First-principles data

Calculations on PbMnF$_{6}$ (space group R$\bar{3}$) with r2SCAN+U yield a mean atomic volume of 14.6 A^3/atom.
Calculations on Ca$_{2}$TiGeO$_{6}$ (space group P4/m) with HSE06 yield a mean atomic volume of 10.7 A^3/atom.
Calculations on Li$_{3}$Ni$_{4}$Al$_{3}$O$_{10}$ (space group Pm) with r2SCAN+U yield a mean atomic volume of 8.7 A^3/atom.
With rev-vdW-DF2, we obtain for orthorhombic CuGeO$_{3}$ a mean atomic volume of 12.3 A^3/atom. As measured, CuGeO3 (Pmma) has a volume of 11.98 Å³/atom (diffraction).
With r2SCAN+rVV10, we obtain for CsTlO$_{2}$ (space group I$\bar{4}$2d) a mean atomic volume of 21.3 A^3/atom.
With r²SCAN, we obtain for KTiCl$_{3}$ (space group Pnma) a mean atomic volume of 25.8 A^3/atom.
Calculations on Li$_{2}$B$_{2}$O (space group R$\bar{3}$m) with PBE yield a mean atomic volume of 7.6 A^3/atom.
Calculations on Ca4Rh5Si3 (space group C2/m) with r²SCAN yield a mean atomic volume of 17.1 A^3/atom.
With r2SCAN+U+rVV10, we obtain for FeBr$_{2}$ (space group I$\bar{4}$2d) a mean atomic volume of 29.6 A^3/atom. When FeBr2 (P-3m1) is measured, the volume is 25.63 Å³/atom (293 K, diffraction).
Calculations on V3HO3 (space group Pm-3m) with PBE yield a mean atomic volume of 8.7 A^3/atom.
Calculations on Rb8Pd3Sb8 (space group C2/m) with r2SCAN+rVV10 yield a mean atomic volume of 36.0 A^3/atom.
With r2SCAN+U, we obtain for Li$_{2}$Mn(O$_{2}$)$_{3}$ (space group R$\bar{3}$) a mean atomic volume of 9.7 A^3/atom.
With r²SCAN, we obtain for half-Heusler ScNiBi (space group F$\bar{4}$3m) a mean atomic volume of 19.9 A^3/atom.
Calculations on La$_{2}$O(CN$_{2}$)$_{2}$ (space group C2/m) with r²SCAN yield a mean atomic volume of 15.8 A^3/atom.
With r²SCAN, we obtain for SrSnN$_{2}$ (space group P3m1) a mean atomic volume of 17.2 A^3/atom.
With r²SCAN, we obtain for RbInGeTe$_{4}$ (space group I$\bar{4}$) a mean atomic volume of 40.7 A^3/atom.
With PBE, we obtain for Gd$_{9}$O$_{3}$N$_{7}$ (space group Cm) a mean atomic volume of 16.0 A^3/atom.
Calculations on HfOsSi (space group P2$_{1}$/m) with r²SCAN yield a mean atomic volume of 15.8 A^3/atom.
Calculations on NaGeBr$_{3}$ (space group Cmcm) with r2SCAN+rVV10 yield a mean atomic volume of 27.0 A^3/atom.
Calculations on Sr$_{5}$H$_{4}$Br$_{6}$ (space group C2/m) (no spin) with PBE yield a mean atomic volume of 25.3 A^3/atom.
With PBE, we obtain for Nd$_{2}$Ru$_{2}$Al$_{2}$B (space group I4/mmm) a mean atomic volume of 19.7 A^3/atom.
With r²SCAN, we obtain for CsNiO$_{2}$ (space group C2/c) a mean atomic volume of 22.0 A^3/atom.
Calculations on ordered HgI$_{1.5}$Br$_{0.5}$ (space group Pmm2) with r2SCAN+D3 yield a mean atomic volume of 38.8 A^3/atom.
Calculations on ZrS2Cl2 (space group C2/m) with PBE yield a mean atomic volume of 28.4 A^3/atom.